{"compound": "TiCu4S4 (001)", "space_group": "I-42m, tetragonal", "system": "20.9 Å thick film", "method": "WC", "electron affinity [eV]": 4.80}
{"compound": "Ga4CdAs4Se", "space_group": "Cm, monoclinic", "method": "DFT (PBE)", "lattice constant a [Å]": 7.105, "lattice constant b [Å]": 4.105, "lattice constant c [Å]": 17.18}
{"compound": "TlLuPI", "system": "2D slab", "method": "WC", "remark": "doubtful", "electron affinity [eV]": 3.20}
{"compound": "Os4GeSn3", "space_group": "R3, rhombohedral", "method": "DFT (PBEsol)", "volume [Å³/atom]": 16.6}
{"compound": "elpasolite Rb2NaYF6", "space_group": "Fm-3m", "method": "PBEsol0", "calculated widest gap near the Fermi level [eV]": 9.521, "calculated gap between filled and empty levels [eV]": 9.521}
{"compound": "TaTiC2", "space_group": "Pmm2, orthorhombic", "system": "neutral V_Ta, 32-atom simulation cell", "method": "DFT (PBE)", "mean outward shift of the defect site's first shell of neighbours [Å]": 0.151, "largest shift of a host atom [Å]": 0.288}
{"compound": "GeBi2Sb2Te7", "space_group": "P3m1, trigonal", "system": "neutral V_Bi (site 1 of 2), 48-atom supercell, elemental reference states", "method": "rVV10", "defect formation energy [eV]": 2.19}
{"compound": "Al2NP (11-20)", "space_group": "P3m1, trigonal", "system": "3.5 Å thick film", "method": "HSE06 hybrid DFT", "calculated smallest direct gap [eV]": 3.672}
{"compound": "AlAgTe2", "space_group": "R-3m, rhombohedral", "method": "DFT (PBEsol)", "lattice constant a [Å]": 4.041, "lattice constant c [Å]": 20.26}
{"compound": "VPO5", "space_group": "C2/m, monoclinic", "system": "Sn_P, 1/4 substitution", "method": "DFT (PBEsol)", "remark": "doubtful: the moment doesn't fit the electron count, so bands are partly filled on this k-mesh", "net spin moment of the cell [μB]": 0.668, "largest spin moment on one atom [μB]": 0.077}
{"compound": "Ga2Hf (001)", "space_group": "I41/amd, tetragonal", "system": "6.3 Å thick film", "method": "DFT (PBEsol)", "mean distance to the nearest neighbour [Å]": 2.785, "distance between the film's outermost nuclei [Å]": 4.449, "shortest distance between two atoms [Å]": 2.750}
{"compound": "NaCsF2", "space_group": "R-3m, rhombohedral", "method": "HSEsol", "calculated band gap [eV]": 7.28}
{"compound": "GeSb2S4", "space_group": "R3m, rhombohedral", "system": "P_S (site 3 of 4), 1/16 substitution", "method": "rev-vdW-DF2", "lattice constant a [Å]": 3.847, "lattice constant c [Å]": 37.33, "mean distance from the doped site to its 6 nearest neighbours [Å]": 2.834, "change in volume per atom [%]": -1.689}
{"compound": "theta-Al2O3 (001)", "system": "21.9 Å thick film", "method": "DFT (PBEsol)", "surface energy [J/m2]": 1.70, "experiment": "Al2O3 (phase not stated): mean surface energy = 0.905 J/m² (polycrystal)"}
{"compound": "LiMgAs", "space_group": "P4/nmm", "system": "(100) surface, 7.9 Å film", "method": "HSE06 hybrid DFT", "calculated smallest direct gap [eV]": 0.681}
{"compound": "TiSc2SiO7 (010)", "space_group": "Cm, monoclinic", "system": "13.0 Å thick film", "method": "HSE03", "electron affinity [eV]": 1.82}
{"compound": "GaIn2AlAs4", "space_group": "P-42m, tetragonal", "method": "PET-OMat-S (machine-learned potential)", "energy of mixing from Al3GaAs4 and In3GaAs4 in the P-43m structure [meV/atom]": 9.272}
{"compound": "NaO3Br (001)", "space_group": "P213, cubic", "system": "6.7 Å thick film", "method": "MACE-MPA-0 (machine-learned potential)", "surface energy [J/m2]": 0.21}
{"compound": "NiPdGe2 (010)", "space_group": "Pmc21, orthorhombic", "system": "18.0 Å thick film", "method": "r2SCAN meta-GGA", "mean distance to the nearest neighbour [Å]": 2.396, "distance between the film's outermost nuclei [Å]": 16.88, "shortest distance between two atoms [Å]": 2.346}
{"compound": "Pb2SSe (11-20)", "space_group": "R-3m, rhombohedral", "system": "6.5 Å thick film", "method": "DFT (PBEsol)", "work function [eV]": 4.40}
{"compound": "marcasite-type RuP2", "system": "Rh_Ru, 1/8 substitution", "method": "r2SCAN+rVV10", "substitution energy [eV]": 0.26}
{"compound": "pilsenite (Bi4Te3)", "system": "(11-20) surface plane, 8.9 Å thick film", "method": "DFT (PBEsol)", "surface energy [J/m2]": 0.47}
{"compound": "GaTlTe2", "space_group": "I4/mcm, tetragonal", "method": "r2SCAN meta-GGA", "volume [Å³/atom]": 31.7, "experiment": "volume = 30.48 Å³/atom (diffraction)"}
{"compound": "Pt2Mo-type Ni2Mo (110)", "space_group": "Immm, orthorhombic", "system": "6.3 Å thick film", "method": "MACE-MPA-0 (machine-learned potential)", "surface energy [J/m2]": 2.25}